chalcopyrite zinc silicon diarsenide, -3.6% equibiaxial strain in (110) by GGA-PBEsol → calculated band gap 0.45 eV [measured: unstrained ZnSiAs2 (I-42d): band gap 1.7 eV]
tetragonal Hf2 Ru1 V1 [P4/mmm] by GGA-PBEsol (remark: not the ground state) → volume 16.8 Å³/atom